C24H12Cl4N4O2S8 (P-1): calculated and measured properties

Volume: calculated: HSE06+D3(BJ) 12.64 Å³/atom; LDA 11.74 Å³/atom; r2SCAN+D3(BJ) 12.67 Å³/atom; rVV10 12.71 Å³/atom; r2SCAN+rVV10 12.55 Å³/atom | lab: 13.26 Å³/atom (293 K, diffraction)